First-principles data

- NbTiSiGe [Pmmm], at 2.5 GPa: optB88-vdW DOS near EF (about ±0.2 eV) 0.597 states/eV per atom, mean carrier speed at the Fermi energy 4.731 10⁵ m/s
- PdSe [P42/m, no. 84]: GGA-PBEsol DOS near EF (about ±0.4 eV) 0.215 states/eV per atom, Hill-averaged shear modulus GH 21.49 GPa, VRH Young's modulus 60.58 GPa, C11 144.6 GPa, C12 92.50 GPa, C13 90.63 GPa
- Se5V2 [I4/mmm, no. 139], pressurized to 2 GPa: GGA-PBEsol DOS near EF (about ±0.2 eV) 0.722 states/eV per atom
- N3Ru2Zr [I4/mmm, no. 139]: MACE-MPA-0 (machine-learned potential) average volume per atom 11.3 Å3/atom
- AlSc4N5 [I4/m]: PET-OMat-S (machine-learned potential) average volume per atom 11.0 Å3/atom
- BaTe6Zr [Amm2, no. 38], +1.5% equibiaxial strain in (001), other strain components zero: PBE+D3(BJ) computed band gap 0.00 eV
- ScInAlN3 [Cm], Cm order with 57% unlike pairs: GGA-PBE energy relative to the Cc ordering 5.412 meV/atom
- AuNi2 [I4/mmm, no. 139], AFM, alternating (110) planes: GGA-PBE magnetic moment per atom 0.00 μB/atom
- Zr2TaNbN4 [P-6m2]: GGA-PBEsol C33 598.6 GPa, C44 146.4 GPa
- GeSi2 [P3m1, no. 156]: PET-OMat-S (machine-learned potential) average volume per atom 21.4 Å3/atom
- Si3Sn5 [P3m1, no. 156], under biaxial strain of -1.5% in the (0001) plane: GGA-PBEsol unit-cell parameter a 4.232 Å, cell parameter along the c axis 14.40 Å, crystallographic density Dx 5.037 g/cm3, mean distance to the closest neighbouring atom 2.573 Å, shortest bond length from Sn to its first coordination sphere 2.587 Å, longest Sn bond length in the first coordination shell 2.818 Å
- In3AlAs3P [R3m]: GGA-PBEsol crystallographic density Dx 4.984 g/cm3, mean distance to the closest neighbouring atom 2.527 Å, unit-cell parameter a 4.196 Å, cell parameter along the c axis 41.11 Å, ⟨d⟩ from the P site to its 4 NNs 2.511 Å
- B4Co2FeNi [Pm, no. 6], pressurized to 4 GPa: GGA-PBE max. atomic spin moment ms 0.045 Bohr magnetons
- ScTm [P-6m2, no. 187]: MACE-MPA-0 (machine-learned potential) average volume per atom 27.3 Å3/atom
- BrHg2P [R-3m, no. 166]: PBEsol+D3(BJ) (remark: doubtful: it includes the strain energy of another functional's geometry) E_f -0.06 eV per atom
- GeSi7 [P-43m, no. 215]: GGA-PBE directionally averaged hole effective mass (harmonic mean) 0.203 mₑ
- AuNaSe [P4/nmm, no. 129]: PET-MAD-S 1.6+D3(BJ) (machine-learned potential) E_f -0.41 eV per atom
- Te4TiZr, atomically thin sheet, biaxially strained in plane by +1.2%: PET-OMat-S (machine-learned potential) (remark: without LO-TO splitting) highest-frequency Γ mode without LO–TO splitting 235 cm^-1
- O4Sn3Zn [I4mm, no. 107], uniaxially strained by -2% along [001]: PBE+D3(BJ) unit-cell parameter a 5.449 Å, cell parameter along the c axis 9.029 Å, crystallographic density Dx 6.014 g/cm3, mean distance to the closest neighbouring atom 2.102 Å, shortest bond length from Zn to its first coordination sphere 2.023 Å, longest Zn bond length in the first coordination shell 2.023 Å
- S3SeSn2 [P3m1, no. 156]: PBE+D3(BJ) average volume per atom 23.4 Å3/atom
- K2O6PTa [Fm-3m, no. 225]: GGA-PBEsol E_f -2.28 eV per atom
- GaInO6Zn3 [R3m, no. 160]: GGA-PBEsol E_f -1.48 eV per atom
- In2Sb4Te9, atomically thin sheet: RPBE electron affinity 4.51 eV
- ZrO2 [P42/nmc], -1% uniaxial strain along [100]: rigid-ion Morse (force field) (remark: doubtful: this method may have relaxed the cell to another structure than the given one) average volume per atom 11.0 Å3/atom [experimental value: unstrained ZrO2 (P42/nmc): volume 11.13 Å³/atom (diffraction)]